Relaxed structures from a DFT study of Ru on Hf's site in HfO2 (Pca21)

They can include metastable forms and reference structures, such as a clean host or a free molecule. Learned potentials proposed many of the starting structures, and made any amorphous part.

A periodic cell (Hf31O64Ru, charge +4), relaxed in HSE06 with forces of up to 0.24 eV/Å left:
96
Lattice="10.4923 0 0 5.2462 -10.0601 0 5.2462 0 -10.1175" pbc="T T T"
Hf 15.92 -8.883 -10.072
Hf 13.355 -6.133 -10.052
Hf 10.662 -3.942 -10.106
Hf 15.904 -3.83 -10.106
Hf 13.174 -1.31 -10.056
Ru 10.918 -8.79 -9.984
Hf 18.398 -6.18 -10.014
Hf 8.146 -1.282 -10.01
O 20.024 -9.861 -9.209
O 6.777 -0.102 -8.875
O 14.645 -9.91 -8.788
O 11.874 -5.25 -8.803
O 17.12 -5.185 -8.808
O 9.245 -4.828 -8.825
O 14.509 -4.818 -8.829
O 12.021 -0.117 -8.789
O 11.208 -7.951 -8.376
O 11.261 -2.816 -8.388
O 16.473 -7.807 -8.33
O 8.626 -7.208 -8.313
O 13.83 -7.203 -8.286
O 6.013 -2.808 -8.329
O 13.858 -2.124 -8.275
O 8.638 -2.17 -8.236
Hf 12.941 -3.836 -7.55
Hf 5.123 -1.162 -7.614
Hf 13.088 -8.914 -7.506
Hf 18.142 -8.783 -7.489
Hf 15.555 -6.18 -7.517
Hf 10.287 -6.121 -7.516
Hf 7.695 -3.837 -7.529
Hf 10.411 -1.199 -7.498
O 9.122 -9.843 -6.451
O 6.507 -0.191 -6.355
O 6.463 -5.198 -6.295
O 11.709 -5.19 -6.288
O 9.104 -4.839 -6.308
O 14.319 -4.828 -6.298
O 14.372 -9.874 -6.249
O 11.72 -0.151 -6.235
O 12.381 -7.869 -5.817
O 9.754 -7.212 -5.802
O 12.384 -2.818 -5.802
O 4.553 -2.122 -5.804
O 7.122 -7.868 -5.72
O 15.018 -7.21 -5.742
O 7.165 -2.861 -5.745
O 9.793 -2.17 -5.732
Hf 10.659 -8.902 -5.1
Hf 5.397 -3.807 -5.051
Hf 13.292 -1.16 -5.066
Hf 15.882 -8.887 -4.952
Hf 8.041 -6.192 -5.029
Hf 13.266 -6.194 -5.041
Hf 10.673 -3.844 -5.005
Hf 8.033 -1.18 -5.022
O 9.241 -9.844 -3.823
O 6.623 -5.223 -3.786
O 11.908 -5.225 -3.753
O 9.262 -4.851 -3.781
O 14.51 -4.815 -3.79
O 6.604 -0.195 -3.805
O 14.484 -9.885 -3.715
O 11.892 -0.227 -3.679
O 11.175 -7.867 -3.296
O 3.329 -2.198 -3.297
O 5.968 -7.891 -3.163
O 8.557 -7.194 -3.223
O 13.853 -7.212 -3.232
O 5.957 -2.873 -3.226
O 11.206 -2.895 -3.207
O 8.579 -2.2 -3.23
Hf 12.839 -8.828 -2.57
Hf 5.103 -6.151 -2.641
Hf 7.735 -8.893 -2.549
Hf 10.314 -6.188 -2.506
Hf 7.701 -3.883 -2.533
Hf 12.959 -3.869 -2.5
Hf 5.037 -1.199 -2.538
Hf 10.277 -1.249 -2.494
O 8.824 -0.009 -1.32
O 8.967 -9.947 -1.233
O 6.459 -5.392 -1.224
O 11.693 -5.204 -1.218
O 3.853 -5.072 -1.227
O 9.098 -4.834 -1.249
O 6.355 -0.205 -1.236
O 6.192 -10.028 -1.142
O 4.523 -2.287 -0.755
O 12.437 -7.873 -0.743
O 9.752 -7.238 -0.73
O 7.149 -2.977 -0.722
O 1.897 -2.809 -0.744
O 9.752 -2.189 -0.7
O 4.618 -7.648 -0.559
O 7.201 -7.972 -0.539

A periodic cell (Hf31O64Ru, charge +3, net moment 3 μB), relaxed in HSE06 with forces of up to 0.13 eV/Å left:
96
Lattice="10.4923 0 0 5.2462 -10.0601 0 5.2462 0 -10.1175" pbc="T T T"
Hf 15.925 -8.879 -10.089
Hf 13.344 -6.086 -10.07
Hf 10.672 -3.884 -10.109
Hf 8.098 -1.227 -10.072
Hf 13.261 -1.202 -10.115
Ru 10.68 -8.979 -10.031
Hf 18.454 -6.18 -10.042
O 19.873 -9.814 -8.93
O 6.646 -0.181 -8.888
O 14.565 -9.885 -8.84
O 11.892 -5.224 -8.825
O 17.138 -5.198 -8.839
O 9.276 -4.836 -8.846
O 14.518 -4.816 -8.845
O 11.964 -0.143 -8.823
O 11.175 -7.969 -8.485
O 16.447 -7.846 -8.324
O 8.581 -7.184 -8.291
O 13.803 -7.211 -8.336
O 5.969 -2.849 -8.31
O 11.211 -2.838 -8.344
O 8.588 -2.156 -8.289
O 13.827 -2.118 -8.303
Hf 12.996 -8.908 -7.574
Hf 10.309 -6.177 -7.566
Hf 15.553 -6.192 -7.551
Hf 7.7 -3.844 -7.557
Hf 12.933 -3.822 -7.559
Hf 5.092 -1.197 -7.56
Hf 18.168 -8.829 -7.525
Hf 10.358 -1.175 -7.546
O 9.083 -9.877 -6.367
O 14.331 -9.862 -6.306
O 6.458 -5.213 -6.319
O 11.696 -5.196 -6.31
O 9.099 -4.85 -6.332
O 14.312 -4.842 -6.317
O 6.48 -0.184 -6.342
O 11.695 -0.166 -6.275
O 12.366 -7.846 -5.88
O 9.767 -7.223 -5.82
O 15.014 -7.206 -5.774
O 7.162 -2.86 -5.769
O 12.391 -2.832 -5.794
O 4.538 -2.166 -5.785
O 9.782 -2.17 -5.77
O 7.138 -7.882 -5.75
Hf 10.673 -8.887 -5.071
Hf 8.048 -6.195 -5.064
Hf 13.265 -6.2 -5.056
Hf 5.41 -3.844 -5.058
Hf 13.285 -1.173 -5.057
Hf 15.884 -8.879 -5.016
Hf 10.663 -3.846 -5.033
Hf 8.037 -1.172 -5.049
O 9.272 -9.86 -3.811
O 14.513 -9.88 -3.769
O 6.638 -5.23 -3.794
O 11.908 -5.22 -3.776
O 9.268 -4.848 -3.794
O 14.522 -4.833 -3.796
O 6.645 -0.189 -3.796
O 11.903 -0.22 -3.725
O 11.225 -7.869 -3.287
O 8.591 -7.205 -3.271
O 3.34 -2.185 -3.267
O 5.986 -7.887 -3.219
O 13.865 -7.221 -3.247
O 5.96 -2.869 -3.241
O 11.208 -2.872 -3.228
O 8.583 -2.174 -3.236
Hf 7.745 -8.893 -2.61
Hf 5.103 -6.172 -2.608
Hf 12.937 -8.88 -2.526
Hf 10.332 -6.199 -2.531
Hf 7.704 -3.859 -2.537
Hf 12.953 -3.867 -2.519
Hf 5.07 -1.19 -2.538
Hf 10.289 -1.195 -2.515
O 9.004 -9.886 -1.255
O 9.11 -4.812 -1.262
O 14.344 -9.864 -1.226
O 6.482 -5.308 -1.245
O 11.697 -5.214 -1.24
O 3.858 -5.004 -1.248
O 6.442 -0.188 -1.25
O 1.1 -0.049 -1.163
O 7.078 -7.87 -0.702
O 12.425 -7.861 -0.73
O 9.705 -7.243 -0.745
O 7.169 -2.898 -0.721
O 1.914 -2.83 -0.744
O 4.537 -2.218 -0.746
O 9.781 -2.154 -0.71
O 4.66 -7.49 -0.612
Hf 10.67 -3.828 0

A periodic cell (Hf31O64Ru, charge +4), relaxed in DD-RSH-CAM with forces of up to 0.21 eV/Å left:
96
Lattice="10.4923 0 0 5.2462 -10.0601 0 5.2462 0 -10.1175" pbc="T T T"
Hf 13.357 -6.142 -10.051
Hf 10.676 -3.949 -10.1
Hf 15.901 -3.828 -10.103
Ru 10.889 -8.805 -9.954
Hf 15.941 -8.845 -10.029
Hf 18.398 -6.181 -10.002
Hf 8.177 -1.321 -9.974
O 20.166 -9.817 -9.172
O 6.839 -0.078 -8.891
O 14.705 -9.951 -8.803
O 11.9 -5.235 -8.792
O 17.128 -5.177 -8.798
O 9.264 -4.84 -8.816
O 14.519 -4.825 -8.825
O 12.105 -0.068 -8.786
O 11.266 -7.894 -8.454
O 11.29 -2.802 -8.416
O 16.495 -7.777 -8.306
O 8.658 -7.226 -8.314
O 13.868 -7.229 -8.326
O 6.042 -2.804 -8.347
O 13.894 -2.116 -8.315
O 8.678 -2.199 -8.216
Hf 13.114 -8.913 -7.516
Hf 15.549 -6.162 -7.503
Hf 10.296 -6.1 -7.49
Hf 7.699 -3.844 -7.518
Hf 12.953 -3.808 -7.548
Hf 5.131 -1.23 -7.535
Hf 10.442 -1.21 -7.482
Hf 18.139 -8.749 -7.432
O 9.118 -9.859 -6.457
O 6.508 -0.169 -6.351
O 14.375 -9.885 -6.284
O 6.456 -5.191 -6.283
O 11.695 -5.154 -6.271
O 9.095 -4.843 -6.298
O 14.304 -4.835 -6.289
O 11.71 -0.122 -6.216
O 12.36 -7.839 -5.877
O 9.738 -7.226 -5.818
O 14.996 -7.216 -5.76
O 7.125 -2.839 -5.782
O 12.36 -2.773 -5.836
O 9.783 -2.178 -5.752
O 4.526 -2.148 -5.799
O 7.111 -7.847 -5.686
Hf 10.676 -8.884 -5.076
Hf 8.05 -6.184 -5.011
Hf 13.254 -6.206 -5.02
Hf 5.393 -3.821 -5.024
Hf 10.669 -3.821 -4.972
Hf 8.027 -1.178 -5.05
Hf 13.269 -1.149 -5.038
Hf 15.865 -8.873 -4.945
O 14.479 -9.895 -3.795
O 9.242 -9.847 -3.828
O 6.623 -5.227 -3.777
O 9.277 -4.878 -3.776
O 14.511 -4.835 -3.782
O 6.608 -0.213 -3.795
O 11.919 -5.207 -3.741
O 11.881 -0.211 -3.653
O 11.194 -7.859 -3.321
O 8.589 -2.261 -3.317
O 3.332 -2.215 -3.321
O 8.572 -7.202 -3.234
O 13.867 -7.248 -3.245
O 5.955 -2.873 -3.236
O 11.207 -2.875 -3.201
O 5.967 -7.892 -3.143
Hf 7.745 -8.879 -2.551
Hf 5.084 -6.16 -2.627
Hf 12.88 -8.909 -2.529
Hf 10.338 -6.209 -2.505
Hf 7.698 -3.893 -2.532
Hf 12.944 -3.851 -2.484
Hf 5.019 -1.202 -2.526
Hf 10.169 -1.225 -2.511
O 8.736 -0.105 -1.41
O 8.858 -10.021 -1.259
O 6.458 -5.383 -1.217
O 11.684 -5.197 -1.207
O 3.845 -5.092 -1.22
O 9.09 -4.842 -1.243
O 6.246 -0.168 -1.204
O 6.063 -9.947 -1.1
O 9.736 -7.261 -0.755
O 7.136 -2.947 -0.764
O 4.513 -2.328 -0.772
O 12.441 -7.857 -0.736
O 1.894 -2.808 -0.734
O 9.761 -2.181 -0.704
O 7.178 -7.983 -0.533
O 4.613 -7.664 -0.545
Hf 7.918 -1.277 -0.008

A periodic cell (Hf31O64Ru, charge +4), relaxed in DD-RSH-CAM with forces of up to 0.22 eV/Å left:
96
Lattice="10.4923 0 0 5.2462 -10.0601 0 5.2462 0 -10.1175" pbc="T T T"
Hf 10.663 -3.928 -10.088
Hf 15.925 -3.81 -10.099
Hf 15.92 -8.868 -10.049
Hf 18.423 -6.197 -10.006
Hf 13.383 -6.062 -10.028
Hf 8.13 -1.273 -10.002
Hf 13.165 -1.312 -10.023
Ru 10.829 -8.871 -9.934
O 19.971 -9.874 -9.151
O 6.76 -0.121 -8.855
O 14.635 -9.919 -8.793
O 11.9 -5.222 -8.791
O 17.146 -5.178 -8.808
O 9.271 -4.848 -8.818
O 14.54 -4.807 -8.812
O 12.011 -0.108 -8.781
O 11.242 -7.958 -8.41
O 11.277 -2.797 -8.397
O 16.488 -7.8 -8.334
O 8.628 -7.215 -8.307
O 13.85 -7.223 -8.331
O 6.029 -2.804 -8.336
O 8.651 -2.192 -8.254
O 13.867 -2.137 -8.278
Hf 5.128 -1.18 -7.585
Hf 13.075 -8.909 -7.505
Hf 18.149 -8.788 -7.475
Hf 15.564 -6.183 -7.51
Hf 10.296 -6.146 -7.518
Hf 7.703 -3.841 -7.518
Hf 12.944 -3.83 -7.525
Hf 10.398 -1.202 -7.49
O 9.103 -9.872 -6.426
O 6.454 -5.192 -6.287
O 11.694 -5.182 -6.283
O 9.097 -4.862 -6.305
O 14.31 -4.848 -6.29
O 6.493 -0.178 -6.336
O 14.351 -9.888 -6.249
O 11.703 -0.143 -6.234
O 12.361 -7.846 -5.851
O 9.736 -7.233 -5.824
O 15 -7.23 -5.77
O 7.154 -2.852 -5.753
O 12.365 -2.808 -5.815
O 4.541 -2.155 -5.812
O 7.111 -7.865 -5.722
O 9.777 -2.186 -5.745
Hf 10.656 -8.898 -5.096
Hf 13.289 -1.177 -5.062
Hf 15.868 -8.891 -4.956
Hf 8.038 -6.197 -5.019
Hf 13.264 -6.198 -5.038
Hf 5.401 -3.818 -5.03
Hf 10.664 -3.849 -5.002
Hf 8.032 -1.183 -5.007
O 9.256 -9.864 -3.822
O 6.631 -5.222 -3.766
O 11.919 -5.213 -3.752
O 9.271 -4.861 -3.775
O 14.529 -4.842 -3.774
O 6.616 -0.176 -3.794
O 14.501 -9.904 -3.71
O 11.902 -0.234 -3.689
O 11.189 -7.842 -3.321
O 8.587 -7.21 -3.251
O 13.866 -7.229 -3.259
O 3.348 -2.215 -3.308
O 5.99 -7.889 -3.184
O 5.977 -2.854 -3.235
O 11.221 -2.888 -3.224
O 8.603 -2.209 -3.234
Hf 7.75 -8.908 -2.6
Hf 12.828 -8.807 -2.571
Hf 5.103 -6.176 -2.602
Hf 10.32 -6.185 -2.497
Hf 7.703 -3.876 -2.525
Hf 12.968 -3.874 -2.496
Hf 10.301 -1.263 -2.496
Hf 5.041 -1.201 -2.519
O 8.806 -0.017 -1.339
O 8.924 -9.939 -1.233
O 6.473 -5.37 -1.211
O 11.697 -5.193 -1.214
O 3.85 -5.068 -1.22
O 9.113 -4.816 -1.244
O 6.332 -0.182 -1.225
O 6.209 -9.997 -1.119
O 12.407 -7.856 -0.761
O 1.888 -2.787 -0.766
O 4.509 -2.286 -0.76
O 7.171 -7.849 -0.662
O 9.721 -7.244 -0.737
O 7.141 -2.959 -0.728
O 9.751 -2.174 -0.702
O 4.617 -7.658 -0.614

A periodic cell (Hf31O64Ru, charge +3, net moment 1 μB), relaxed in DD-RSH-CAM with forces of up to 0.18 eV/Å left:
96
Lattice="10.4923 0 0 5.2462 -10.0601 0 5.2462 0 -10.1175" pbc="T T T"
Hf 15.919 -8.87 -10.084
Hf 13.36 -6.075 -10.055
Hf 10.675 -3.886 -10.097
Hf 15.923 -3.821 -10.114
Hf 8.095 -1.227 -10.059
Hf 13.253 -1.204 -10.114
Ru 10.645 -8.972 -10.027
Hf 18.452 -6.193 -10.035
O 19.877 -9.813 -8.936
O 6.647 -0.16 -8.894
O 14.569 -9.896 -8.837
O 11.907 -5.208 -8.818
O 17.149 -5.186 -8.835
O 9.286 -4.85 -8.845
O 14.536 -4.823 -8.838
O 11.968 -0.131 -8.822
O 11.18 -7.964 -8.511
O 11.222 -2.827 -8.352
O 16.454 -7.838 -8.331
O 8.578 -7.184 -8.282
O 13.813 -7.221 -8.346
O 5.984 -2.836 -8.323
O 8.599 -2.169 -8.296
O 13.837 -2.12 -8.315
Hf 12.997 -8.908 -7.572
Hf 10.309 -6.18 -7.562
Hf 12.937 -3.816 -7.551
Hf 5.099 -1.197 -7.56
Hf 18.165 -8.823 -7.515
Hf 15.558 -6.195 -7.54
Hf 7.704 -3.844 -7.549
Hf 10.358 -1.177 -7.54
O 9.074 -9.889 -6.369
O 14.321 -9.872 -6.303
O 6.449 -5.202 -6.313
O 11.685 -5.183 -6.308
O 9.09 -4.862 -6.33
O 14.302 -4.854 -6.315
O 6.472 -0.172 -6.343
O 11.686 -0.153 -6.272
O 12.355 -7.837 -5.895
O 9.758 -7.23 -5.827
O 15.003 -7.214 -5.78
O 7.151 -2.851 -5.778
O 12.378 -2.824 -5.804
O 4.529 -2.175 -5.803
O 9.772 -2.179 -5.781
O 7.128 -7.874 -5.747
Hf 10.672 -8.883 -5.068
Hf 8.046 -6.197 -5.054
Hf 13.259 -6.203 -5.051
Hf 5.408 -3.838 -5.052
Hf 13.284 -1.181 -5.056
Hf 15.878 -8.877 -5.007
Hf 10.657 -3.843 -5.024
Hf 8.035 -1.177 -5.043
O 9.281 -9.875 -3.815
O 14.52 -9.892 -3.768
O 6.641 -5.221 -3.786
O 11.916 -5.208 -3.774
O 9.278 -4.862 -3.789
O 14.529 -4.844 -3.796
O 6.652 -0.179 -3.796
O 11.912 -0.212 -3.725
O 11.239 -7.86 -3.3
O 8.607 -7.217 -3.282
O 13.876 -7.229 -3.254
O 3.352 -2.196 -3.281
O 6.001 -7.88 -3.211
O 5.972 -2.864 -3.248
O 11.216 -2.862 -3.237
O 8.595 -2.186 -3.246
Hf 7.763 -8.902 -2.623
Hf 5.102 -6.171 -2.605
Hf 12.937 -8.88 -2.521
Hf 10.341 -6.202 -2.517
Hf 7.71 -3.86 -2.53
Hf 12.954 -3.864 -2.513
Hf 5.072 -1.198 -2.528
Hf 10.289 -1.196 -2.508
O 8.993 -9.9 -1.258
O 9.112 -4.815 -1.258
O 14.332 -9.881 -1.226
O 6.482 -5.327 -1.234
O 11.7 -5.199 -1.238
O 3.855 -5.017 -1.247
O 6.431 -0.179 -1.249
O 1.082 -0.013 -1.155
O 1.903 -2.811 -0.757
O 7.096 -7.862 -0.726
O 12.406 -7.856 -0.743
O 9.707 -7.239 -0.75
O 7.161 -2.897 -0.73
O 4.527 -2.231 -0.75
O 9.771 -2.161 -0.719
O 4.617 -7.519 -0.585
